Task: estimate the rVV10 result for C$_{16}$H$_{2}$Br$_{2}$F$_{10}$N$_{4}$ (P-1).
Answer: volume per atom 12.1 Å³/atom
Measurements on it find a volume of 12.45 Å³/atom (100 K, diffraction).

Q: What does HSEsol give for SnPtO$_{4}$ (Cmmm) ((100) in-plane biaxial strain of +0.75%)?
A: The calculated band gap E$_{g}$ is 1.52 eV.

Q: What does r²SCAN give for In$_{2}$AlP$_{3}$ (C2/m) ((001) in-plane biaxial strain of +2.25%)?
A: The maximum distance from P to its first-shell neighbors is 2.823 Å and the ε$_{⊥}$ (normal to the (001) plane) is -2.808 %.

Q: What does PBEsol+DMFT give for CoAl$_{3}$ (P6$_{3}$/mmc) (+1.5% strain applied along the [0001] axis)?
A: The largest long-lived d-shell local moment in the paramagnetic state is 0.057 μB, the largest equal-time local magnetic moment of any d shell is 1.313 μB and the quasiparticle mass enhancement is 1.116.

Task: estimate the B3PW91 result for MgSnP2O8 (C2/m).
Answer: calculated minimum direct band gap 5.227 eV

Task: estimate the MACE-MPA-0+D3(BJ) (machine-learned potential) result for LiLa2AuO2S2 (P-4m2).
Answer: elastic constant C$_{44}$ 31.13 GPa, ν$_{VRH}$ 0.296, isotropic aggregate V$_{P}$ 4.437 km s⁻¹, transverse wave speed c$_{T}$ in a polycrystalline solid 2.388 km s⁻¹ and θ$_{D}$^el 306.7 K

Q: What does PET-MAD-S 1.6+D3(BJ) (machine-learned potential) give for alpha-CO?
A: The volume per atom is 20.5 Å³/atom.

Q: What does r2SCAN+SOC give for VSe (P6$_{3}$/mmc) ((0001) in-plane biaxial strain of -2%) (remark: not the ground state)?
A: The calculated band gap E$_{g}$ is 0.00 eV.

Task: estimate the SevenNet-0 (machine-learned potential) result for SnPbGe3Si (Cc).
Answer: G$_{H}$ 12.31 GPa, E$_{VRH}$ 34.09 GPa, max. Γ phonon freq. (computed cell) 342.8 cm^-1, relative energy taking the Cm atomic ordering with 71% unlike-species pairs as zero 3.957 meV/atom, ν$_{VRH}$ 0.384 and isotropic aggregate V$_{P}$ 3.426 km s⁻¹

Q: What does HSE give for MoCo$_{2}$Cu (I4/mmm)?
A: The lowest zone-centre optic mode frequency (negative when imaginary) is 155.7 cm^-1.

Task: estimate the EAM (force field) result for Ti$_{3}$WAlCo (Amm2).
Answer: bulk modulus 126 GPa

Q: What does rev-vdW-DF2 give for Hf$_{2}$SnSe$_{6}$ (C2/m)?
A: The volume per atom is 26.2 Å³/atom.

Task: estimate the GGA-PBEsol result for GdCoAl$_{4}$ (Cmcm).
Answer: calculated band gap E$_{g}$ 0.00 eV

Task: estimate the SCAN result for VBAsO (P4/nmm).
Answer: density of states within about 0.2 eV of the Fermi energy 0.309 states/eV per atom, spin polarization near the Fermi level 82.27 % and largest single-site spin moment (m$_{max}$) 2.326 μB

Task: estimate the Stillinger-Weber (force field) result for cinnabar CdTe.
Answer: volume per atom 32.5 Å³/atom
When CdTe (F-43m) is measured, the volume is 34.01 Å³/atom (diffraction).

Q: What does PET-OMat-S (machine-learned potential) give for TiCo7 (Fm-3m)?
A: The formation energy from the elements is -0.08 eV atom⁻¹.

Task: estimate the r2SCAN+D3(BJ) result for C$_{5}$H$_{9}$F$_{4}$Hg$_{2}$NO$_{2}$ (P1).
Answer: electron band mass 1.39 m₀

Q: What does GGA-PBEsol give for Y4AuCd (P4/mmm) (remark: without LO-TO splitting)?
A: The highest phonon wavenumber at q = 0 (without LO–TO splitting) is 150 cm^-1.

Task: estimate the OFR2 result for NbPtS2Se2 (Pm) (at 1 GPa).
Answer: density of states within about 0.2 eV of the Fermi energy 0.512 states/eV per atom

Q: What does r2SCAN+rVV10 give for C9Fe3O9Te2 (P-1) (at 1 GPa) (remark: doubtful)?
A: The electron band mass is 4.07 m₀.

Task: estimate the PET-OMAD-S (machine-learned potential) result for Ga$_{6}$AlN$_{3}$As$_{4}$ (Imm2).
Answer: volume per atom 17.2 Å³/atom

Q: What does HSE give for Co$_{2}$NiCu (P2$_{1}$/m)?
A: The net magnetic moment μ is 1.22 μ_B/atom.

Q: What does GLLB-SC give for α-quartz SiO$_{2}$ (applied [0001]–[11-20] shear of +3%)?
A: The calculated minimum direct band gap is 10.12 eV.
Experiment gives unstrained SiO2 (P42/mnm) an optical gap of 8.75 eV (single crystal, 290 K, optical absorption threshold).

Task: estimate the HSE06+D3(BJ) result for C$_{14}$H$_{4}$Se$_{12}$ (P-1).
Answer: electron band mass 2.27 m₀